First-principles data

crystal & space group & case & lab value & method & remark & result \\
\hline
AgZnInSe3 & C2221 & (201) surface & - & r2SCAN meta-GGA & - & surface energy 0.39 J/m² \\
MoGeAs & C2/m & - & - & r2SCAN meta-GGA & - & formation energy -0.16 eV per atom \\
chalcopyrite CuGaTe$_{2}$ & I$\bar{4}$2d & - & thermal conductivity 8 W/(m K) (polycrystal, 295 K, laser flash with Dulong-Petit heat capacity), thermal conductivity 6.7 W/(m K) (300 K, less the electrons' part, lattice part) & r2SCAN+rVV10 & - & lattice thermal conductivity along a at 300 K by the Boltzmann equation in r2SCAN 13.17 W/(m K); lattice thermal conductivity along b at 300 K by the Boltzmann equation in r2SCAN 13.17 W/(m K); lattice thermal conductivity along c at 300 K by the Boltzmann equation in r2SCAN 13.16 W/(m K); free path beyond which half of the heat is carried at 300 K by the Boltzmann equation in r2SCAN 192.6 nm; mean lattice thermal conductivity with one isotope of each element at 300 K by the Boltzmann equation in r2SCAN 13.44 W/(m K); share of the heat-carrying phonons' scattering that is by four-phonon collisions at 300 K by the Boltzmann equation in r2SCAN 15.8 % \\
Y$_{2}$SeS$_{2}$ & Immm & - & - & HSE06 with spin-orbit coupling & - & inversion energy by HSE06 (negative if inverted) 3.07 eV; band gap by HSE06 with spin-orbit coupling 2.61 eV; topological band gap by HSE06 0.00 eV \\
Heusler Pd$_{2}$MnSb & Fm$\bar{3}$m & - & ordered moment 4.4 μB (for Mn, magnetic and neutron diffraction study), saturation moment per atom 1.1 μB (L2_1 Heusler) & r2SCAN meta-GGA & - & largest atomic moment 4.26 μB; magnetisation 0.78 T; size of the spin polarisation at Fermi level 8 %; lead of parallel spins over the best other order 24 meV per magnetic atom \\
Sc5As4S & Immm & - & - & r2SCAN meta-GGA & - & formation energy -1.72 eV per atom \\
MgTi$_{4}$Co$_{5}$ & P4/mmm & - & - & r2SCAN meta-GGA & - & volume 13.4 Å³ per atom \\
NaEuIrH$_{6}$ & F$\bar{4}$3m & - & - & r2SCAN meta-GGA & - & volume 11.1 Å³ per atom \\
BaSbO$_{2}$Cl & Cmcm & - & - & HSE06 hybrid DFT & - & calculated band gap 4.02 eV \\
HfTiO$_{4}$ & P2$_{1}$2$_{1}$2 & - & - & r2SCAN meta-GGA & - & magnetic moment 0.00 μB per atom \\
K$_{3}$DyV$_{2}$O$_{8}$ & P$\bar{3}$m1 & - & - & r2SCAN meta-GGA & 4f moments left out & magnetic moment 0.00 μB per atom \\
AgCd$_{7}$ (10$\bar{1}$0) & P$\bar{6}$m2 & - & - & DFT (PBEsol) & - & surface energy 0.61 J/m² \\